| Formula | Space group | Case | experiment | Functional | Remark | Result |
|---|---|---|---|---|---|---|
| Ta6AuAg | Pm-3 | - | - | SevenNet-l3i5 (machine-learned potential) | - | lowest optical phonon at the zone centre (negative if imaginary) 28.29 cm⁻¹ |
| rhombohedral LaOF | R-3m | - | - | PBEsol | - | lowest optical phonon at the zone centre (negative if imaginary) 101.9 cm⁻¹; mean electronic relative permittivity 3.666; long-wavelength refractive index (mean over directions) 1.915; birefringence (extraordinary less ordinary index) -0.082 |
| ordered GeSe0.5Te0.5 | P4/mmm | at 1 GPa | - | LDA | - | lowest optical phonon at the zone centre (negative if imaginary) -106.4 cm⁻¹ |
| La2TiRuO6 | P4/mmm | - | - | SevenNet-l3i5 (machine-learned potential) | - | lowest optical phonon at the zone centre (negative if imaginary) -203.4 cm⁻¹ |
| Re2N3F3 | C2 | - | - | PET-MAD-S 1.6 (machine-learned potential) | - | lowest optical phonon at the zone centre (negative if imaginary) 151.1 cm⁻¹ |
| SnLa2TiO6 | R-3 | - | - | PBE | - | lowest optical phonon at the zone centre (negative if imaginary) -89.17 cm⁻¹ |
| antiperovskite Fe3ZnN | - | - | - | PBE | - | lowest optical phonon at the zone centre (negative if imaginary) 175.7 cm⁻¹ |
| wurtzite InSb | P63mc | - | - | PBEsol | - | lowest optical phonon at the zone centre (negative if imaginary) 27.68 cm⁻¹ |
| ordered Hf0.25Zr0.75Si | Pm | - | - | PET-OMAD-S (machine-learned potential) | - | lowest optical phonon at the zone centre (negative if imaginary) 122.7 cm⁻¹ |
| Hg3ZnS2Se2 | Cm | - | - | MACE-MPA-0 (machine-learned potential) | - | lowest optical phonon at the zone centre (negative if imaginary) 21.66 cm⁻¹ |
| hcp Na | - | - | - | PBE | - | lowest optical phonon at the zone centre (negative if imaginary) 54.83 cm⁻¹ |
| LiMg | P-6m2 | - | - | PBE | - | lowest optical phonon at the zone centre (negative if imaginary) 150.1 cm⁻¹ |
| rhombohedral GeTe | - | +0.5% uniaxial strain along [11-20] | - | PBEsol | - | lowest optical phonon at the zone centre (negative if imaginary) 68.17 cm⁻¹ |
| Sn3HfO8 | Cmmm | - | - | SevenNet-0 (machine-learned potential) | - | lowest optical phonon at the zone centre (negative if imaginary) 101.7 cm⁻¹ |
| CdTeMoO6 | P-42_1m | +1.2% biaxial strain in the (001) plane | unstrained CdTeMoO6 (P-421m): size of the birefringence 0.2868 (at 514 nm, optically negative, ordinary less extraordinary index) | PBE+D3(BJ) | - | lowest optical phonon at the zone centre (negative if imaginary) 47.50 cm⁻¹; mean electronic relative permittivity 4.828; long-wavelength refractive index (mean over directions) 2.197; birefringence (extraordinary less ordinary index) -0.243 |
| ThPt2Ge2 | I4/mmm | - | - | PBEsol | - | lowest optical phonon at the zone centre (negative if imaginary) -50.23 cm⁻¹ |
| AgAuSn | I4/mmm | - | - | MACE-MPA-0 (machine-learned potential) | - | lowest optical phonon at the zone centre (negative if imaginary) 39.41 cm⁻¹ |
| PbTiO2S | P4/mmm | at 2.5 GPa | - | PBEsol | - | lowest optical phonon at the zone centre (negative if imaginary) -258.8 cm⁻¹ |
| ordered Ga0.25In0.75As0.5Sb0.5 | P3m1 | - | - | SevenNet-0 (machine-learned potential) | - | lowest optical phonon at the zone centre (negative if imaginary) 29.17 cm⁻¹ |
| Mg7Mn | Fm-3m | - | - | MACE-MPA-0 (machine-learned potential) | not the ground state | lowest optical phonon at the zone centre (negative if imaginary) 104.2 cm⁻¹ |
| SrTiO3 | Amm2 | +1.6% uniaxial strain along [100], other dimensions held | unstrained SrTiO3 (Pm-3m): electronic permittivity 6.1 (refractive index squared), refractive index 2.3977 (at 610 nm) | r²SCAN | - | lowest optical phonon at the zone centre (negative if imaginary) -158.3 cm⁻¹; mean electronic relative permittivity 5.507; long-wavelength refractive index (mean over directions) 2.347 |
| BaSnZr2O6 | Pmm2 | - | - | PBEsol | - | lowest optical phonon at the zone centre (negative if imaginary) 44.94 cm⁻¹; mean electronic relative permittivity 5.439; long-wavelength refractive index (mean over directions) 2.332 |
| AgAsO3 | R3m | - | - | PBE | doubtful: it relaxed to a cell whose proportions differ from the given one's by over 8% | lowest optical phonon at the zone centre (negative if imaginary) -155.8 cm⁻¹ |
| wurtzite ZnTe | P63mc | - | - | PBE | - | lowest optical phonon at the zone centre (negative if imaginary) 43.14 cm⁻¹ |